1. SnGe [Pm], +3.38% shear strain between [010] and [001]: GGA-PBEsol mean distance to the nearest neighbour 2.601 Å, shortest distance from Ge to its first shell of neighbours 2.480 Å, longest distance from Ge to its first shell of neighbours 2.668 Å
2. F2HfTe [P4/mmm, tetragonal], biaxially strained by +2% in the (001) plane: GGA-PBEsol energy relative to the unstrained cell 12.06 meV/atom, mean in-plane stress, positive in tension 4.248 GPa
3. MoS4Ta [P-6m2, hexagonal]: rev-vdW-DF2 formation energy -1.19 eV per atom
4. CGe2Si2Sn [I-4m2, tetragonal]: PET-OMat-S (machine-learned potential) formation energy 0.39 eV per atom
5. BiSb3Se3Te3, isolated sheet, in-plane uniaxial ε = +2%, ⊥ shortest lattice translation: r²SCAN (remark: doubtful) ionization potential 5.65 eV
6. ordered Sc0.5In0.5N [Pmn2_1, orthorhombic]: r²SCAN volume 15.0 Å³ per atom
7. CeScSi-type GdGeTi, biaxially strained by -2% in the (001) plane: r²SCAN net magnetic moment 2.98 μB per atom [experiment: unstrained GdGeTi (I4/mmm): saturation moment per atom = 2.333 μB (polycrystal, 10 K, saturation magnetisation)]
8. ordered Sb2Se1.5Te1.5, isolated sheet: HSE06@PBE electron affinity 4.46 eV
9. Ge3PdPt5 [Amm2, orthorhombic]: rVV10 calculated band gap 0.00 eV
10. SnVS2Se2 [P-3m1]: GGA-PBE density of states within about 0.2 eV of the Fermi level 0.269 states/eV per atom, spin polarisation near the Fermi level 76.83 %, largest spin moment on one atom 1.487 μB
11. ordered Hf0.5Zr0.5S2, isolated sheet: GGA-PBEsol ionization potential 6.35 eV
12. Fe3CoPdNi [Amm2], +1.5% uniaxial strain along [001]: GGA-PBEsol density of states within about 0.2 eV of the Fermi level 0.855 states/eV per atom, spin polarisation near the Fermi level -55.35 %, largest spin moment on one atom 2.774 μB, energy relative to the unstrained cell 1.009 meV/atom, uniaxial stress, positive in tension 1.833 GPa
13. Cd3HgSTe3 [Pm], +1% biaxial strain in the (100) plane, other dimensions held: GGA-PBEsol energy relative to the unstrained cell 1.655 meV/atom, mean in-plane stress, positive in tension 0.955 GPa
14. ordered W0.75Mo0.25O3 [Pmm2, orthorhombic], (001) plane strained biaxially by -2.4%, remaining dimensions unchanged: GGA-PBE mean distance to the nearest neighbour 1.810 Å, shortest distance from W to its first shell of neighbours 1.756 Å, longest distance from W to its first shell of neighbours 1.880 Å
15. cadmium(II) fluoride [P-3m1, trigonal]: PBE+D3(BJ) volume 13.6 Å³ per atom [experiment: CdF2 (Fm-3m): volume = 13.03 Å³/atom (diffraction)]
16. Sb2Se2SnTe2 [R-3m, rhombohedral]: PET-OMat-S (machine-learned potential) shear modulus (Hill average) 16.48 GPa, Young's modulus (Hill average) 44.29 GPa, elastic constant C11 67.31 GPa, elastic constant C12 36.39 GPa, elastic constant C13 37.10 GPa, elastic constant C33 68.98 GPa
17. YAlS3 [R-3c]: GGA-PBE (remark: without LO-TO splitting) highest zone-center phonon frequency 380 cm⁻¹
18. ReS4V, isolated sheet, biaxial in-plane strain ε = +2%: AM05 hole mass (harmonic mean over directions) 2.148 m_e, energy relative to the unstrained cell 11.07 meV/atom, mean in-plane stress, positive in tension 3.083 N/m
19. Na5Cl4Br [R-3m], -2.25% biaxial strain in the (0001) plane, other dimensions held: GGA-PBEsol lowest optical phonon at the zone centre (negative if imaginary) 54.00 cm⁻¹, mean electronic relative permittivity 2.696, long-wavelength refractive index (mean over directions) 1.642, birefringence (extraordinary less ordinary index) -0.005
20. HgMn3Te4 [P-3m1]: GGA-PBE formation energy -0.09 eV per atom
21. alpha-quartz silicon dioxide [P3_221, trigonal]: GGA-PBE volume 13.4 Å³ per atom [experiment: volume = 12.56 Å³/atom (298 K, diffraction)]
22. Al2O6SrZr [I-42m, tetragonal]: GGA-PBE calculated band gap 2.90 eV
23. PZT 50/50 [P4/mmm, tetragonal]: GGA-PBE (remark: doubtful) hole mass (harmonic mean over directions) 0.468 m_e
24. NaInO [F-43m]: GGA-PBEsol volume 18.0 Å³ per atom
25. BeO2Zn [P3m1, trigonal], -1.5% [1-100] uniaxial strain: PET-OMAD-S+D3(BJ) (machine-learned potential) energy relative to the unstrained cell 1.121 meV/atom, uniaxial stress, positive in tension -2.666 GPa
26. hcp Tc [P63/mmc]: GGA-PBEsol lattice constant a 2.723 Å, lattice constant c 4.351 Å, density 11.64 g/cm³, mean distance to the nearest neighbour 2.684 Å, shortest distance from Tc to its first shell of neighbours 2.684 Å, longest distance from Tc to its first shell of neighbours 2.723 Å [experiment: a = 2.735, c = 4.388 Å (hcp, 298 K), density = 11.5 g/cm³ (hex)]
27. N2OTi2 [Cmc2_1, orthorhombic]: GGA-PBE mean electron effective mass 0.95 electron masses
28. AgCu2Ni [P2/m, monoclinic]: GGA-PBE formation energy 0.14 eV per atom
29. rock-salt zirconium mononitride, +1.5% axial strain along [001] at fixed cross-section: LDA density of states within about 0.2 eV of the Fermi level 0.333 states/eV per atom, mean Fermi velocity 10.13 10⁵ m/s
30. AsGaInSb [Pmm2, orthorhombic], -1% [010] uniaxial strain: GGA-PBE longest distance from Ga to its first shell of neighbours 2.671 Å, mean transverse strain 0.241 %
31. orthorhombic palladium disulfide [Pbca, orthorhombic]: optB88-vdW density of states within about 0.4 eV of the Fermi level 0.221 states/eV per atom
32. Hf2O8TiZr [I-42m, tetragonal], +1.6% [100] uniaxial strain: GGA-PBE calculated band gap 3.28 eV